Calculated properties

formula & symmetry & case & functional & remark & result & expt. \\
\hline
C3S8 & P-1 & - & r²SCAN+D3(BJ) & - & lattice constant a 4.332 Å; b 9.095 Å; cell length c 11.71 Å; mass per unit volume 2.168 g cm⁻³; ⟨dNN⟩ 1.741 Å & a = 4.42, b = 9.136, c = 11.762 Å (X-ray diffraction, on the paper's own axes) \\
Pt₂FeCo & #44 & - & PBEsol & - & density of states within about 0.2 eV of the Fermi energy 0.993 states/eV per atom; mean carrier speed at the Fermi energy 2.631 10⁵ m/s; degree of spin polarisation around EF -63.36 %; highest spin moment of any atom 2.932 μB & - \\
YRu & #221 & under uniaxial strain of -2.25% in the [111] direction & AM05 & - & average volume per atom 18.8 A^3/atom & - \\
wurtzite indium mononitride & - & - & r2SCAN & - & formation energy from the elements -0.10 eV atom⁻¹ & formation enthalpy -19.3 kJ/mol (wurtzite) \\
ordered ZnVSe₁.₅S₁.₅ & #6 & - & PBEsol+SOC & - & density of states within about 0.2 eV of the Fermi energy 0.512 states/eV per atom; highest spin moment of any atom 1.285 μB; maximum absolute m_orb over all atomic sites 0.025 μB & - \\
WMoRuNi & #25 & under uniaxial strain of -1.6% in the [010] direction & PBEsol & - & average volume per atom 13.6 A^3/atom & - \\
ordered W₀.₇₅Mo₀.₂₅O₃ & #25 & +1% isotropic strain within the (010) plane & PBEsol & doubtful & directional harmonic mean hole mass ⟨1/mh*⟩⁻¹ 1.646 m0 & - \\
C₂Cl₁₆Si₆ & #2 & P = 4.5 GPa & LDA & - & conduction-band effective mass 0.96 m0 & - \\
GaBNSb & #156 & - & r²SCAN+rVV10 & - & average volume per atom 15.4 A^3/atom & - \\
CaIn₂Po₄ & #97 & - & TASK & - & theoretical direct band gap 1.181 eV & - \\
RbIBr & #8 & - & MS1 & doubtful: it includes the strain energy of another functional's geometry & formation energy from the elements -1.26 eV atom⁻¹ & - \\
Mg4CdHgSn2Se8 & Pm & - & r2SCAN & - & average volume per atom 28.1 A^3/atom & - \\
Ru₅Ga₃ & #65 & - & MACE-MPA-0 (machine-learned potential) & - & min. optical phonon freq. at Γ (imag. as negative) -34.17 1/cm & - \\
In₃Cu₂Co₂Sb₃ & #156 & - & HSE06 & - & average volume per atom 19.3 A^3/atom & - \\
Y2SiCrO8 & I-4 & at 6 GPa & mBJ & - & median optical transition energy 5.785 eV & - \\
Sr₂MnO₃ & #15 & -1% isotropic strain within the (001) plane & r2SCAN & not the ground state & lattice constant a 5.591 Å; b 10.98 Å; cell length c 12.12 Å; mass per unit volume 4.980 g cm⁻³; ⟨dNN⟩ 2.151 Å; shortest Sr–neighbor distance in the first coordination shell 2.439 Å & - \\